Computed values

r2SCAN+U run on Ni7O8 in P2/m finished: V/N = 9.5 Å^3/atom
r2SCAN with independent particles and G0W0's gap run on Ba3SiO5 in I4/mcm, gap: G0W0, wavelength: 589, thickness: 500 finished: difference in optical absorption threshold between polarizations = 0.14 eV, linear absorption coefficient at a wavelength of 589 nm = 0.00 per μm, ion-clamped dielectric constant within the independent-particle approximation (IPA) = 3.26, Abbe number Vd = 56.0
DFT (PBE) run on RbYO2 in P6_3/mmc finished: V/N = 17.4 Å^3/atom
r2SCAN+U run on SrCoO2 in Cmcm finished: V/N = 13.8 Å^3/atom
r2SCAN+rVV10 run on Mg2ThTe4 in I422 finished: calculated Eg = 0.89 eV
HSE06 hybrid DFT run on Cs2AgNbSe4 in Fddd finished: calculated Eg^dir = 2.80 eV
HSE06 hybrid DFT run on CuAuI4 in P4_2/m finished: E_f = -0.19 eV atom⁻¹
HSE06 hybrid DFT run on Cs2HgOBr2 in C2/m finished: calculated Eg = 3.77 eV
r2SCAN meta-GGA run on ScCuGe in P-62m finished: volumetric mass density = 6.23 g cm⁻³, ΔE vs. competing phases = -72 meV/atom, cohesive energy = 4.64 eV atom⁻¹, total density of states (TDOS) at EF = 0.15 per eV per atom
r2SCAN meta-GGA run on CrTiTaO6 in Cm finished: calculated Eg^dir = 1.76 eV
r2SCAN+rVV10 run on AcBe2F7 in Cm finished: V/N = 11.5 Å^3/atom
r2SCAN meta-GGA run on 3R-silver chromite finished: V/N = 11.9 Å^3/atom [measured: volume = 11.90 Å³/atom (diffraction)]
r2SCAN meta-GGA run on NaCuFe2S4 in P2_1 finished: E_f = -0.70 eV atom⁻¹
r2SCAN+rVV10 run on NaZn2InS4 in R-3m finished: volumetric mass density = 4.09 g cm⁻³, ΔE vs. competing phases = 29 meV/atom, cohesive energy = 3.45 eV atom⁻¹
r2SCAN meta-GGA run on LiCuB2Se4 in I-4 finished: volumetric mass density = 4.92 g cm⁻³, cohesive energy = 3.91 eV atom⁻¹
r2SCAN+rVV10 run on Ba2HgAs2 in I4/mmm finished: magnetization M = 0.00 μB/atom